| Formula | Symmetry | System | Functional | Remark | Result | experiment |
|---|---|---|---|---|---|---|
| HfSSe | - | 2D slab | PBEsol | - | conduction band minimum below the vacuum level 5.23 eV | - |
| ordered Ge0.5Si4.5C | #6 | neutral Si antisite on the C site (site 1 of 2), 24-atom cell | PBEsol | - | mean radial displacement of the defect's first coordination shell (positive outward) 0.272 angstrom; largest host-atom relaxation distance 0.369 angstrom | - |
| Li8H6O6BrCl | #6 | - | PBE | doubtful | orientationally averaged effective hole mass (harmonic average) 3.477 mₑ | - |
| AgCuIn4 | #97 | Ge atom occupying an In lattice site, 25% Ge | PBEsol | - | lattice parameter a 6.609 angstrom; c lattice constant 5.368 angstrom; average distance from the dopant site to its 15 nearest neighbors 3.218 angstrom; change in cell volume per atom -4.397 % | - |
| Te2S | #5 | Sb atom occupying a Te lattice site, 1 in 16 | PBE+D3(BJ) | doubtful: it includes the strain energy of another functional's geometry | substitution energy E_sub -0.04 eV | - |
| TaC | #139 | B atom occupying a C lattice site, under -2% of biaxial strain in the (001) plane, 1 in 16 | LDA | doubtful: the k-mesh, or the interpolation on it, may be too coarse | DOS near EF (about ±0.4 eV) 0.314 states/eV per atom | - |
| Ir2PtPdSi4 | #6 | neutral Pt antisite on the Pd site, 32-atom cell, from the pure elements | PBEsol | - | E_f -0.31 eV | - |
| Li7Sn2 | #65 | neutral Sn antisite on the Li site (site 1 of 6), 36-atom cell | PBEsol | - | DOS near EF (about ±0.4 eV) 0.245 states/eV per atom | - |
| CSi5 | #187 | - | r2SCAN | - | lattice parameter a 3.576 angstrom; c lattice constant 18.07 angstrom | - |
| TiSn2S5Se | P3m1 | P substituting for S (site 2 of 5), 1 in 20 | PBE+D3(BJ) | - | lattice parameter a 3.594 angstrom; c lattice constant 17.38 angstrom; average distance from the dopant site to its 3 nearest neighbors 2.590 angstrom; change in cell volume per atom -0.363 % | - |
| PtS2 | #164 | P atom occupying a S lattice site, under -0.8% of biaxial strain in the (0001) plane, 1 in 18 | PBE+D3(BJ) | - | substitution energy E_sub 0.31 eV | - |
| Sc2O3 | - | (0001)-oriented film, about 7 Å thick, with S for the outermost O | PBEsol | - | DOS near EF (about ±0.2 eV) 0.221 states/eV per atom | - |
| Cu2InAlO4 | #164 | (10-10) facet, 10.6 Å film | PBE+D3(BJ) | - | conduction band minimum below the vacuum level 4.38 eV | - |
| Nb2Cr2CN | #99 | (110) facet, 8.6 Å film | r2SCAN | doubtful | surface energy σ 2.05 J m-2 | - |
| Ag2Al3 | #12 | (001) facet, 15.0 Å film | r2SCAN | - | theoretical VBM–CBM gap 0.00 eV | - |
| TiNbC2 | #123 | (110) facet, 8.8 Å film | WC | - | DOS near EF (about ±0.2 eV) 0.231 states/eV per atom | - |
| GeSiO4 | P21/c | (010) surface, 4.4 Å film | HSE06@PBE | - | conduction band minimum below the vacuum level 5.24 eV | - |
| SnZnSe2 | R3m | sheet, 2 layers | PBE0@PBE | doubtful | conduction band minimum below the vacuum level 3.51 eV | - |
| CoPtPdNi | #99 | (110) facet, 5.6 Å film | PBE | - | theoretical VBM–CBM gap 0.00 eV | - |
| FeB-type TiSi | - | (010) facet, 7.3 Å film | PBEsol | - | workfunction 4.01 eV | - |
| YNbO4 | #4 | (100) facet, 10.2 Å film | SevenNet-0+D3(BJ) (machine-learned potential) | - | surface energy σ 1.20 J m-2 | - |
| PbSb2O6-type SrSb2O6 | P-31m | - | HSEsol | - | theoretical VBM–CBM gap 4.65 eV | band gap = 5.0 eV (powder, optical) |
| Sr2CaMgC4O12 | #6 | - | PBE | - | cell volume per atom 12.1 Å³ per atom | - |
| TaNb3C4 | Pm-3m | - | r2SCAN | - | cell volume per atom 11.2 Å³ per atom | - |
| GeBi2Te4 | - | sheet | PBE | - | theoretical maximum bandgap in the neighbourhood of the Fermi energy 0.324 eV; theoretical E_gap (HOMO-LUMO) 0.324 eV | - |
| tetragonal SnO | - | Sb atom occupying a Sn lattice site, under +0.5% of biaxial strain in the (001) plane, 25% Sb | r²SCAN+D3(BJ) | - | DOS near EF (about ±0.4 eV) 0.201 states/eV per atom | - |
| PbSnO2 | #99 | 2D slab, 2 layers | r2SCAN | doubtful | ionization potential 5.75 eV | - |
| ordered Sn0.0625Ge0.0625Si0.875 | #111 | Al atom occupying a Si lattice site (site 1 of 5), 1 in 28 | PBEsol | doubtful: it includes the strain energy of another functional's geometry | substitution energy E_sub 0.74 eV | - |
| BiCu | #194 | - | PBE | - | theoretical VBM–CBM gap 0.00 eV | band gap = 0 eV (NiAs type, a metal, no gap) |
| zinc-blende GaN | F-43m | (110) surface, 14.6 Å film | PBE | - | ionization potential 5.79 eV | GaN (P63mc): ionisation energy = 7.5 eV (p-type; sum of electron affinity and band gap) |
| Hf2SnGeO8 | #6 | - | SCAN | - | orientationally averaged effective hole mass (harmonic average) 2.721 mₑ | - |
| L10 MnGa | #123 | (110) facet, 3.8 Å film | PBE | - | net magnetization 1.71 Bohr magnetons per atom | - |